Calculated properties

| Crystal | Symmetry | System | Method | Remark | Result | measured |
|---|---|---|---|---|---|---|
| MgPbI4 | No. 164 | neutral lead vacancy, 24-atom host supercell, chemical potentials taken from the elemental phases | MACE-MPA-0 (machine-learned potential) | doubtful: it includes the strain energy of another functional's geometry | E_form 2.50 eV | - |
| zinc-blende GaAs | F-43m | neutral Ga-on-As antisite, 54-atom cell | SCAN | doubtful: the moment doesn't fit the electron count, so bands are partly filled on this k-mesh | theoretical occupied-unoccupied gap 0.000 eV | - |
| Ga4TeSeS2 | P3m1 | - | PBE+D3(BJ) | - | formation energy per atom -0.54 eV/atom | - |
| FeNi6 | No. 12 | (100)-oriented surface, 12.4 Å thick | PBE | - | average nearest-neighbor distance 2.453 Å; extent of the slab's atomic coordinates along the surface normal 11.56 Å; shortest interatomic distance 2.381 Å | - |
| ZnAl3C3 | No. 160 | neutral nitrogen at an interstitial site, 28 atoms per supercell | PBEsol | - | maximum host-atom displacement Δr_max 0.460 Å | - |
| Ga2Al2As3Sb | No. 160 | (11-20)-oriented surface, 8.3 Å thick | LDA | doubtful: it includes the strain energy of another functional's geometry | surface formation energy 0.73 J m⁻² | - |
| Cd2ZnS2Se | Imm2 | (100) surface, 8.1 Å film | PBE+D3(BJ) | - | E_vac − E_CBM 4.09 eV | - |
| ordered Mg0.4Zn0.6O | No. 166 | - | r²SCAN | - | unit cell dimension a 3.004 Å; unit cell dimension c 36.66 Å | - |
| In2GaAlAs4 | Pmm2 | Cd substituting for Ga, 1 in 4 | LDA | doubtful | average of the 4 shortest interatomic distances from the doping site 2.571 Å | - |
| RuIrSi2 | No. 123 | (110)-oriented surface, 6.3 Å thick | PBEsol | doubtful | DOS within ~0.2 eV of EF 0.391 states/eV per atom | - |
| orthorhombic SrCuO2 | - | potassium replacing strontium, 1/8 substitution | PBE | - | DOS within ~0.4 eV of EF 0.161 states/eV per atom | - |
| TaWS4 | P-6m2 | Nb substituting for Ta, 1 in 4 | rev-vdW-DF2 | - | DOS within ~0.4 eV of EF 0.356 states/eV per atom | - |
| W2MoCrN4 | P-3m1 | O substituting for N (next to 3 Cr and 3 W), 25% O | PBE | doubtful | DOS within ~0.4 eV of EF 0.573 states/eV per atom | - |
| Al2Ga4Se3S3 | No. 8 | - | PBE+D3(BJ) | - | formation energy per atom -0.70 eV/atom | - |
| Ge2STe | Cm | (010) surface, 6.0 Å film | PBEsol | - | average nearest-neighbor distance 2.484 Å; extent of the slab's atomic coordinates along the surface normal 4.143 Å; shortest interatomic distance 2.227 Å | - |
| Ti4Pt4Sn3Pb | No. 215 | - | PBE | doubtful: it includes the strain energy of another functional's geometry | formation energy per atom -0.68 eV/atom | - |
| InGa2As3 | No. 44 | (100)-oriented surface, 8.2 Å thick | PBEsol | - | E_vac − E_CBM 3.97 eV | - |
| SnO (tin(II) oxide) | No. 31 | - | r2SCAN+rVV10 | - | volume per atom 19.0 Å³ per atom | SnO (P4/nmm): volume = 18.13 Å³/atom (296 K, diffraction) |
| InGa2As2Sb | No. 156 | - | LDA | - | unit cell dimension a 4.178 Å; unit cell dimension c 10.25 Å | - |
| LiInO2 (lithium indate) | No. 166 | (11-20)-oriented surface, 7.9 Å thick | PBE0@PBE | - | E_vac − E_CBM 3.26 eV | - |
| In2GeSiO7 | Cm | neutral O vacancy (site 2 of 5), 33-atom cell, from the pure elements | SevenNet-l3i5 (machine-learned potential) | - | E_form 3.40 eV | - |
| ordered AlP0.5As0.5 | No. 156 | (11-20)-oriented surface, 3.9 Å thick | SevenNet-l3i5 (machine-learned potential) | - | surface formation energy 0.63 J m⁻² | - |
| HfPtS4 | No. 10 | nanosheet, 2-layer | HSE06@PBE | doubtful: the cells may differ in a second way, such as a distortion that only some of them made, so their differences needn't come from the stated change | E_vac − E_CBM 4.96 eV | - |
| TaMoS2Se2 | P-6m2 | Bi substituting for Ta, 1 in 4 | r2SCAN+D3(BJ) | - | substitution energy 4.89 eV | - |
| ZrN (zirconium(III) nitride) | No. 139 | carbon replacing nitrogen, doped with 25% carbon and biaxially strained by -0.75% in the (001) plane | PBE | - | unit cell dimension a 3.224 Å; unit cell dimension c 4.657 Å; average of the 6 shortest interatomic distances from the doping site 2.282 Å; volumetric strain based on volume per atom 1.069 % | - |
| Al4PAs2Sb | No. 8 | (010)-oriented surface, 4.1 Å thick | LDA | - | ionization potential (IP) 5.75 eV | - |
| IrRhNiAl3 | No. 99 | (110)-oriented surface, 8.4 Å thick | PET-OMat-S (machine-learned potential) | - | surface formation energy 1.66 J m⁻² | - |
| Pb2SnS2Te | No. 156 | - | PBE | doubtful: the gap is so narrow that the bands may be inverted | direction-averaged hole mass mh (harmonic mean) 0.119 m₀ | - |
| ordered In0.25Al0.75P | No. 121 | neutral indium on the aluminum site (site 2 of 2), 32-atom host supercell, chemical potentials taken from the elemental phases | r2SCAN+rVV10 | - | E_form 0.94 eV | - |
| chalcopyrite BeSnAs2 | I-42d | - | PBEsol | - | theoretical band-gap energy 0.60 eV | - |
| AuCuSn8 | No. 21 | (100)-oriented surface, 6.4 Å thick | r²SCAN | - | theoretical band-gap energy 0.00 eV | - |
| antifluorite disodium selenide | No. 225 | (110)-oriented surface, 19.4 Å thick | PBE | - | theoretical band-gap energy 1.91 eV | - |